DFT results

We ran PBEsol+D3(BJ) on Li₈S₃O [Pm3̄m] (+0.75% (001) biaxial strain) and found that its calculated energy gap is 2.96 eV.

We ran DFT-PBE on rock-salt zirconium nitride (-3% (001) biaxial strain) and found that its average volume per atom is 11.6 Å^3/atom. As measured, unstrained ZrN (Fm-3m) has a volume of 11.99 Å³/atom (diffraction).

We ran DFT-PBEsol on ZrMoO₅ [Pm] (-2% (010) biaxial strain) (remark: doubtful) and found that its electron effective mass is 0.85 m_e.

We ran PET-OMAD-S+D3(BJ) (machine-learned potential) on Mo3WS8 [Imm2] (+0.5% biaxial strain in the (010) plane) and found that its elastic strain energy is 0.766 meV atom⁻¹ and its mean biaxial stress (tension positive) is 1.495 GPa.

When InAlPSb [Pmm2] (under 1.5 GPa) is calculated with DFT-PBEsol, the DOS near EF (about ±0.2 eV) is 0.362 states/eV per atom and the average electron speed at the Fermi level is 9.487 10⁵ m/s.

We ran PET-OMat-S+D3(BJ) (machine-learned potential) on hexagonal gallium(II) sulfide (-0.8% (0001) biaxial strain) and found that its elastic strain energy is 1.165 meV atom⁻¹ and its mean biaxial stress (tension positive) is -1.109 GPa.

We ran PW91 on hawleyite (cadmium sulfide) and found that its average volume per atom is 26.1 Å^3/atom. In experiments on it, the volume is 24.81 Å³/atom (diffraction).

When Cr2MnFe [P4/mmm] is calculated with DFT (LDA) (remark: doubtful: it includes the strain energy of another functional's geometry), the formation enthalpy is 0.14 eV per atom.